[MACE-MPA-0 (machine-learned potential)] nickel carbide (NiC) (Fm-3m, No. 225): cell volume per atom = 8 Å³/atom
[PET-MAD-S 1.6 (machine-learned potential)] TiTaSi2 (Pmm2): cell volume per atom = 15 Å³/atom
[LDA] cubic Ag2O (Pn-3m, No. 224), -1.6% isotropic strain within the (001) plane: cell volume per atom = 17 Å³/atom [measured: unstrained Ag2O (Pn-3m): volume 17.98 Å³/atom (diffraction)]
[PET-OMAD-S+D3(BJ) (machine-learned potential)] TiOS (P-4m2, No. 115): cell volume per atom = 16 Å³/atom
[PET-MAD-S 1.6 (machine-learned potential)] LuVN2F2 (P-4m2): cell volume per atom = 11 Å³/atom
[PET-OMat-S (machine-learned potential)] TaWGeSi3 (P4mm, No. 99): cell volume per atom = 15 Å³/atom
[PET-OMAD-S+D3(BJ) (machine-learned potential)] PbCsCl2Br perovskite (P4/mmm, No. 123), +2.4% isotropic strain within the (100) plane: cell volume per atom = 37 Å³/atom
[LDA] ordered Ba0.5Sr0.5ZrO3 (Pmm2, No. 25): cell volume per atom = 14 Å³/atom
[PET-OMat-S (machine-learned potential)] intermetallic PdNi2 (P-3m1, No. 164), under uniaxial strain of +1% in the [0001] direction: cell volume per atom = 13 Å³/atom
[SevenNet-0 (machine-learned potential)] intermetallic Ta2NbCo9 (P4/mmm, No. 123), under uniaxial strain of +0.75% in the [110] direction: cell volume per atom = 12 Å³/atom
[LDA] α-SnO: cell volume per atom = 17 Å³/atom [measured: volume 17.46 Å³/atom (diffraction)]
[MEAM (force field)] intermetallic CoCu (R-3m, No. 166), under uniaxial strain of -1.5% in the [11-20] direction: cell volume per atom = 12 Å³/atom
[PET-OMAD-S (machine-learned potential)] Ta3Nb4N7 (C2/m), at 1.5 GPa: cell volume per atom = 10 Å³/atom
[PBEsol] CoSrAsO2 (P4/mmm, No. 123): cell volume per atom = 15 Å³/atom
[MACE-MPA-0 (machine-learned potential)] ordered Si0.5Sn0.5 (P3m1, No. 156): cell volume per atom = 27 Å³/atom
[r2SCAN] CuAu-I ordered GaInAs2 (P-4m2), +0.5% biaxial strain in the (001) plane: cell volume per atom = 26 Å³/atom
[rev-vdW-DF2] ordered W0.5Mo0.5STe (P3m1, No. 156): cell volume per atom = 21 Å³/atom
[PBE+D3(BJ)] ReWS3Se (P3m1, No. 156): cell volume per atom = 18 Å³/atom
[GFN1-xTB (tight binding)] cobalt nickel silicide (Co2NiSi6) (P-3m1, No. 164), at 4 gigapascals: cell volume per atom = 14 Å³/atom
[SevenNet-l3i5 (machine-learned potential)] spinel MnSc2Se4, under uniaxial strain of -1.5% in the [001] direction: cell volume per atom = 25 Å³/atom
[MACE-MPA-0 (machine-learned potential)] ordered Sn0.6Ge0.3Si0.1 (R3m, No. 160), -0.8% isotropic strain within the (0001) plane: cell volume per atom = 30 Å³/atom
[r2SCAN+rVV10] ordered W0.5Mo0.5S2 (P-6m2, No. 187): cell volume per atom = 18 Å³/atom
[PBE] gallium aluminum phosphide (Ga4Al3P7) (R3m, No. 160), R3m chemical order, 29% hetero-pairs: cell volume per atom = 21 Å³/atom
[TPSS] ordered Ge0.75Si0.25 (P-4m2, No. 115): cell volume per atom = 23 Å³/atom